DFT results

Within GGA-PBEsol, CrB-type NiB is found to have a formation energy of -0.30 eV/atom. As measured, it has a formation enthalpy of -46 kJ/mol (quoted from thermochemical reference data). CsGdCdSe3 (Cmcm, orthorhombic) was studied in vdW-DF3-opt2, where its formation energy equals -1.40 eV/atom. Within revPBE, Pt2B (P6_3/mmc, hexagonal) is found to have a formation energy of -0.19 eV/atom. B2 ScAg was studied in r²SCAN, where its formation energy equals -0.27 eV/atom. Experimentally, it has a formation enthalpy of -52.5 kJ/mol. Within RPBE, B1 RbBr is found to have a formation energy of -1.77 eV/atom. As measured, it has a formation enthalpy of -389.2 kJ/mol (298 K). Within rVV10, Re3B (Cmcm, orthorhombic) is found to have a formation energy of -0.17 eV/atom. Within PBE+D3, delafossite CuAlO2 (R-3m, rhombohedral) is found to have a formation energy of -2.07 eV/atom. Within BLYP, CrSb2 (Pnnm, orthorhombic) is found to have a formation energy of 0.14 eV/atom. AlB2-type ScB2 was studied in BEEF-vdW, with its ensemble's spread, where its formation energy equals -0.85 eV/atom. Experimentally, it has a formation enthalpy of -307 kJ/mol (298 K, solute-solvent drop calorimetry). Within MS2, Na3WO4Cl (P4/nmm, tetragonal) is found to have a formation energy of -2.12 eV/atom. Within revPBE+D3, CsTa3O6(SeO3)2 (P-3m1, trigonal) is found to have a formation energy of -2.05 eV/atom. Within LDA, Yb2Ti2O7 (Fd-3m, cubic) is found to have a formation energy of -3.42 eV/atom.